{"formula": "VLaO4", "sg": "I41/a", "case": "at a pressure of 1.5 GPa", "xc": "SevenNet-0 (machine-learned potential)", "volume [Å³ per atom]": 14, "experimental value": "VLaO4 (P21/c) at ambient pressure: volume = 13.90 Å³/atom (293 K, diffraction)"}
{"formula": "GaAlAsSb", "sg": "Cc", "xc": "LDA", "hole mass (harmonic mean over directions) [m_e]": 0.139, "shear modulus (Hill average) [GPa]": 38.09, "Young's modulus (Hill average) [GPa]": 95.43, "highest zone-centre vibration of the computed cell [cm⁻¹]": 350.1, "energy of mixing from Al2AsSb and Ga2AsSb in the I-42d structure [meV/atom]": 3.522, "Poisson's ratio (Hill average)": 0.253}
{"formula": "C15 NbCo2", "sg": "Fd-3m", "case": "+3% uniaxial strain along [111]", "xc": "r²SCAN", "remark": "without LO-TO splitting", "top optical phonon [cm⁻¹]": 354}
{"formula": "Zn4SSe2Te", "sg": "Pmm2", "case": "+3.6% shear strain between [100] and [010]", "xc": "Stillinger-Weber (force field)", "remark": "without LO-TO splitting", "top optical phonon [cm⁻¹]": 428}
{"formula": "BiAsO4", "sg": "I41/a", "xc": "PBEsol", "calculated smallest direct gap [eV]": 3.044}
{"formula": "BaBr3", "sg": "P-1", "xc": "r²SCAN", "static permittivity": 9}
{"formula": "Al5PSb4", "sg": "R3m", "case": "at a pressure of 4.5 GPa", "xc": "PBEsol", "remark": "without LO-TO splitting", "top optical phonon [cm⁻¹]": 443}
{"formula": "Nb8Tl", "sg": "Fmmm", "xc": "optB86b-vdW", "density of states within about 0.2 eV of the Fermi level [states/eV per atom]": 0.977}
{"formula": "SrIr2As2", "sg": "I4/mmm", "xc": "r²SCAN", "lowest optical phonon at the zone centre (negative if imaginary) [cm⁻¹]": 86.16}
{"formula": "RhYC2", "sg": "Amm2", "case": "ε_[010] = +1%, uniaxial", "xc": "LDA+SOC", "remark": "doubtful", "mean Fermi velocity [10⁵ m/s]": 3.524}
{"formula": "Ca2MoO5", "sg": "C2", "xc": "r²SCAN", "remark": "doubtful", "hole mass (harmonic mean over directions) [m_e]": 2.460}
{"formula": "K4H2ClBr", "sg": "P2/m", "case": "+1.5% (001) biaxial strain", "xc": "r²SCAN", "lowest optical phonon at the zone centre (negative if imaginary) [cm⁻¹]": 54.26}